Calculated properties

- ordered Sc₀.₅In₀.₅N (space group P-1): PBE (remark: doubtful) direction-averaged hole mass m_h (harmonic mean) 0.651 m0
- MoAlB₃ (space group Cm): SevenNet-0 (machine-learned potential) (remark: without LO-TO splitting) ω_max(Γ) 685 cm-1
- ordered Ta₁.₅Nb₁.₅Si₂ (space group Amm2), (001) in-plane biaxial strain of +0.8%: PBE longest Ta–X distance (X = first-shell neighbor) 2.707 angstrom, ε_zz (z normal to the (001) plane) -0.578 %
- ordered Cd₀.₅Hg₀.₅S₀.₅Se₀.₅ (space group P3m1), (0001) in-plane biaxial strain of -3%: Stillinger-Weber (force field) volume per atom 25.4 Å3/atom
- VSi (space group Cmmm): PBE lowest ω_opt(Γ) (< 0 if imaginary) -74.46 cm-1
- rock-salt LiCl (space group Fm-3m), (110) in-plane biaxial strain of +3%: r2SCAN CBM effective mass 0.47 m0
- ordered Ga₀.₅Al₀.₅N (space group Pmc2₁): PBEsol lowest ω_opt(Γ) (< 0 if imaginary) 140.1 cm-1
- zinc-blende CuO: SCAN DOS near E_F (about ±0.2 eV) 1.127 states/eV per atom, ⟨v_F⟩ 2.883 10⁵ m/s
- Pb₃Cd₂Se₅ (space group C2/m), (001) in-plane biaxial strain of -1%: PBEsol volume per atom 25.5 Å3/atom
- delta-WN, uniaxial strain ∥ [11-20]: +1.5%: PBEsol volume per atom 10.1 Å3/atom [observed: unstrained WN (P-6m2): volume 10.23 Å³/atom (diffraction)]
- NaBrF (space group I4/mmm), under 4.5 GPa pressure: GW (G₀W₀@PBE) calculated minimum direct band gap 3.552 eV
- MoSn₃S₈ (space group R-3m), (0001) in-plane biaxial strain of +2.4%: PBE calculated E_g 0.00 eV